[r²SCAN] Ba2AuO4 [I4/mmm, tetragonal]: volume = 16.4 Å³/atom
[r²SCAN] TaW [P4/nmm, tetragonal]: volume = 16.8 Å³/atom
[r²SCAN] Lu2HfS5 [Cmcm]: volume = 25.7 Å³/atom
[HSE06] KZnAs [P63/mmc]: volume = 26.8 Å³/atom; vs experimental value: volume = 26.43 Å³/atom (diffraction)
[r²SCAN] Ba2Ir3Si5 [Ibam, orthorhombic]: volume = 18.9 Å³/atom
[r²SCAN] BaSiN2 [Cmce, orthorhombic]: volume = 15.2 Å³/atom; vs experimental value: volume = 15.09 Å³/atom (150 K, diffraction)
[r²SCAN] Y2W3O12 [P2_1/c, monoclinic]: volume = 16.8 Å³/atom
[r2SCAN+rVV10] InGaSe3 [P3m1]: volume = 25.3 Å³/atom
[r²SCAN] Ti2NbPt3Al2Ge [Imm2, orthorhombic]: volume = 18.0 Å³/atom
[r²SCAN] MnCrSe2 [C2/m, monoclinic]: volume = 19.8 Å³/atom
[r2SCAN+rVV10] K3C4S [R-3m, rhombohedral]: volume = 23.8 Å³/atom
[r²SCAN] HfZrB4 [P6/mmm, hexagonal]: volume = 10.1 Å³/atom
[r2SCAN+U] Ba3SrNiO5 [P4/nmm, tetragonal]: volume = 18.0 Å³/atom
[r²SCAN] Dy4VMn3B16 [Pm, monoclinic]: volume = 9.7 Å³/atom
[r²SCAN] WBO3 [R-3c, rhombohedral]: volume = 10.0 Å³/atom
[r²SCAN] Cu6Zn2Al [Cmmm, orthorhombic]: volume = 12.1 Å³/atom